CuIrTe2 (Pnnm) / r2SCAN+rVV10 / formation energy -0.04 eV per atom
orthorhombic Ti2AuAg3Tl4Te8 (P222) / r2SCAN+rVV10 / formation energy -0.41 eV per atom
trigonal HfCaTeO6 (P312) / r2SCAN+U, scaled to measurement / energy of Mn²⁺'s emission from r2SCAN+U 2.43 eV
rhombohedral InLiO2 (R-3m) / r2SCAN+rVV10 / energy above competing phases 18 meV/atom
Os2HfSn (Fm-3m), (110) surface / r2SCAN+rVV10 / work function 4.49 eV
orthorhombic Sc5SiSb4 (Cmcm), (111) surface / r2SCAN / surface energy 0.61 J/m²
orthorhombic BeSiN2 (Pna21), (210) surface / r2SCAN / surface energy 2.69 J/m²
tetragonal Be4MgSrN4 (P4cc) / HSE06 / theoretical band gap 3.15 eV
LiGaGe2N4 (I-4), Al on Ge's site / the study of a defect (r2SCAN, against HSE06's band edges, with one trapped carrier's self-interaction removed) / dopant's formation energy in mid-gap 1.14 eV
Ba32Y15IrO48F16 (Cm) / HSE06 / theoretical band gap with spin-orbit coupling 3.09 eV
cubic HgBa (Pm-3m), (110) surface / r2SCAN / work function 2.49 eV
monoclinic Zn24Ir24B (Pm) / r2SCAN / volume 13.8 Å³ per atom
monoclinic Pb4Al2AuZr8N4 (Pm) / PBEsol / net magnetic moment 0.00 μB per atom
hexagonal WTa2N3 (P-62m) / r2SCAN / net magnetic moment 0.00 μB per atom
Al(NH3)PO4 (P3) / r2SCAN+D4 / shear modulus 18 GPa / Young's modulus 45 GPa
CaMgNi4 (F-43m), (100) surface / r2SCAN / surface energy 1.55 J/m²
triclinic ScMg7TlSi7F48 (P1) / r2SCAN / net magnetic moment 0.00 μB per atom
tetragonal CdW3TaTi (P4/nmm) / PBEsol / shear modulus 90 GPa / Young's modulus 232 GPa
tetragonal ScSiTe (P4/nmm) / r2SCAN / density 5.16 g/cm³ / cohesive energy 4.44 eV/atom / states at Fermi level 0.464 per eV per atom
Mg31HgSe31 (P4mm) / r2SCAN+rVV10 / volume 20.5 Å³ per atom
hexagonal Pt2Co3La (P6/mmm), (10-11) surface / r2SCAN / surface energy 1.65 J/m²
half-Heusler PdMgSb (F-43m) / r2SCAN+rVV10 / formation energy -0.65 eV per atom
Mg10ZnO10(OH)F (R3m) / r2SCAN+rVV10 / holes' least distance to the next band, among the states near their edge 0.00 eV / hole mass in the lightest direction 2.07 mₑ / distance from the holes' edge to the other spin's 0.00 eV / holes' distance to the next band at their edge 0.00 eV
La3GeN (Pm-3m) / r2SCAN / formation energy -1.04 eV per atom
Li2CaO2 (Pnma) / r2SCAN / net magnetic moment 0.00 μB per atom
NiAs-type CoSb (P63/mmc) / r2SCAN / volume 16.7 Å³ per atom [expt.: volume = 17.03 Å³/atom (diffraction)]
orthorhombic ZrCuKTe3 (Cmcm) / r2SCAN+rVV10 / density 5.53 g/cm³ / energy above competing phases -31 meV/atom / cohesive energy 4.04 eV/atom
trigonal BaI2 (P-3m1) / optB86b-vdW / net magnetic moment 0.00 μB per atom
hexagonal Re2BC (P-6m2) / r2SCAN / net magnetic moment 0.00 μB per atom
trigonal Nb2Ti3N6 (P-3m1) / r2SCAN / bulk modulus 304 GPa
tetragonal HfRh2Ge (I4/mmm), (114) surface / r2SCAN / surface energy 1.84 J/m²
Y4AlSe2 (Cmcm) / r2SCAN+rVV10 / theoretical band gap 0.00 eV